TPSSh gives S_{Mg} in magnesium dicarbide (MgC₂) (P4₂/mnm) (1/16 substitution) a calculated largest eigenvalue gap in the neighborhood of the Fermi level of 2.571 eV and a calculated electronic gap between occupied and empty levels of 2.571 eV. DFT (PBEsol) predicts that neutral Se_{S} in W₃MoS₂Se₆ (Cm) (24-atom supercell) has a calculated largest eigenvalue gap in the neighborhood of the Fermi level of 0.902 eV and a calculated electronic gap between occupied and empty levels of 0.902 eV. As measured, undoped MgWO4 (wolframite, P2/c) has a band gap of 4.06 eV (direct, optical absorption). optPBE-vdW gives Mn_{Mg} in monoclinic magnesium wolframate (1/4 substitution) a calculated largest eigenvalue gap in the neighborhood of the Fermi level of 1.328 eV and a calculated electronic gap between occupied and empty levels of 1.328 eV. B1WC gives neutral P_{As} in Al₆P₃AsSb₂ (P3m1) (48-atom supercell) a calculated largest eigenvalue gap in the neighborhood of the Fermi level of 0.976 eV and a calculated electronic gap between occupied and empty levels of 0.976 eV. TPSSh predicts that neutral V_{Te} (site 1 of 2) in In₃GaTe₂Se₂ (R3m) (32-atom supercell) has a calculated largest eigenvalue gap in the neighborhood of the Fermi level of 0.686 eV and a calculated electronic gap between occupied and empty levels of 0.686 eV. r2SCAN meta-GGA gives neutral Si_{Sn} (site 1 of 2) in Si₅GeSn₄ (I-4m2) (30-atom supercell) a calculated largest eigenvalue gap in the neighborhood of the Fermi level of 0.464 eV and a calculated electronic gap between occupied and empty levels of 0.464 eV. HSE06 hybrid DFT predicts that GaAl₄BP₆ (P1) has a calculated largest eigenvalue gap in the neighborhood of the Fermi level of 1.822 eV and a calculated electronic gap between occupied and empty levels of 1.822 eV. HSE06+D3(BJ) gives W₃Mo₂S₅Se₅ (Cm) a calculated largest eigenvalue gap in the neighborhood of the Fermi level of 1.494 eV and a calculated electronic gap between occupied and empty levels of 1.494 eV. HSE06 hybrid DFT predicts that a neutral Se vacancy (site 4 of 4) in Ge8S3Se4Te (Pm) (32-atom cell) has a calculated largest eigenvalue gap in the neighborhood of the Fermi level of 0.733 eV and a calculated electronic gap between occupied and empty levels of 0.733 eV. As measured, KTaO3 (perovskite, Pm-3m) has a band gap of 3.6 eV. HSE06 hybrid DFT gives potassium tantalum oxide (KTaO₃) (Cmmm) a calculated largest eigenvalue gap in the neighborhood of the Fermi level of 3.586 eV and a calculated electronic gap between occupied and empty levels of 3.586 eV. In the lab, B3Si (Imma) shows a band gap of 2.0 eV (diffuse reflectance). HSE06 hybrid DFT predicts that B₃Si (C2/m) has a calculated largest eigenvalue gap in the neighborhood of the Fermi level of 2.170 eV and a calculated electronic gap between occupied and empty levels of 2.170 eV. r2SCAN+rVV10 gives BeZn3Se4 (P-43m) a calculated largest eigenvalue gap in the neighborhood of the Fermi level of 2.438 eV and a calculated electronic gap between occupied and empty levels of 2.438 eV.